Computed values

With HSEsol, we obtain for Fe₆Ga₆Y (Immm, #71) an electronic density of states near the Fermi level (within about 0.4 eV) of 0.353 states/eV per atom, a spin polarization near the Fermi level of -16.76 % and a largest local magnetic moment (spin contribution) of 2.849 μ_B. Experiment gives Fe6Ga6Y (alloy, I4/mmm) an ordered moment of 1.68 μB (for Fe, 15 K, neutron powder diffraction).

Calculations on Ge substituting for Ag in Ag (Fm-3m) (1 in 27) with HSE (remark: doubtful) yield an electronic density of states near the Fermi level (within about 0.4 eV) of 0.240 states/eV per atom.

With WC, we obtain for CoSb₂Ti₆ (P6̄2m, #189) an electronic density of states near the Fermi level (within about 0.4 eV) of 1.040 states/eV per atom.

With vdW-DF, we obtain for Zn substituting for In in HfPdAgIn (F-43m) (1 in 8) an electronic density of states near the Fermi level (within about 0.4 eV) of 0.434 states/eV per atom.